DFT results

According to DFT-r2SCAN, Ir3Rh2Os (Cmmm) has a volume of 14.0 Å³ per atom.
According to DFT-r2SCAN, GeO2 (Pbcn) has a volume of 9.2 Å³ per atom. Experimentally, GeO2 (P42/mnm) has a volume of 9.20 Å³/atom (diffraction).
According to DFT-r2SCAN, tetragonal TiCaO3 (I4/mcm) has a volume of 11.2 Å³ per atom. In experiments on it, the volume is 11.76 Å³/atom (298 K, diffraction).
At the r2SCAN+rVV10 level, Ba2Na2O3 (R-3m) shows a volume of 17.4 Å³ per atom.
According to DFT-r2SCAN, Pd4Rh2Co3 (R-3m) has a volume of 13.5 Å³ per atom.
According to DFT-r2SCAN, Sr4CaO5 (P63/mmc) has a volume of 16.5 Å³ per atom.
According to DFT-r2SCAN, Al2N3H3 (Cmc21) has a volume of 8.8 Å³ per atom.
According to PBE0, Pa4CuTl11F32 (Pm) has a volume of 20.0 Å³ per atom.
According to r2SCAN+rVV10, Rb2PbBr4 (Pbam) has a volume of 37.9 Å³ per atom.
According to DFT-r2SCAN, CaBa2B6O12 (R-3) has a volume of 12.5 Å³ per atom. As measured, it has a volume of 12.48 Å³/atom (diffraction).
According to SCAN, MnScSi (P-62m) has a volume of 16.2 Å³ per atom.
According to DFT-r2SCAN, RePt2 (P-3m1) has a volume of 15.0 Å³ per atom.